| Compound | Space group | Method | Cell volume per atom [Å³/atom] | lab value |
|---|---|---|---|---|
| UO$_{2}$F$_{2}$ | R$\bar{3}$m, no. 166 | r2SCAN+rVV10+SOC | 15.3 | volume 16.03 Å³/atom (diffraction) |